First-principles data

We ran DFT-HSE06 on rhombohedral Na2SrGeBr6 in R3, #146 and found that its frequency of the lowest Γ-point optical mode (negative values denote imaginary frequencies) is 48.01 cm^-1. We ran DFT-PBEsol on chalcostibite CuSbS2 (ε_[100] = -1.5%, uniaxial) and found that its frequency of the lowest Γ-point optical mode (negative values denote imaginary frequencies) is 29.37 cm^-1, its average lattice thermal conductivity at 300 K is 3.172 W m⁻¹ K⁻¹ and its average κL at 300 K (isotopically pure) is 3.183 W m⁻¹ K⁻¹. Experimentally, unstrained CuSbS2 (Pnma) has a thermal conductivity of 1.5 W/(m K) (300 K). We ran DFT (LDA) on trigonal InGaTe (indium gallium telluride) in P3m1, #156 and found that its frequency of the lowest Γ-point optical mode (negative values denote imaginary frequencies) is 76.00 cm^-1. When NaInI4 in I-4 is calculated with DFT-HSE06, the theoretical Eg^dir is 3.744 eV.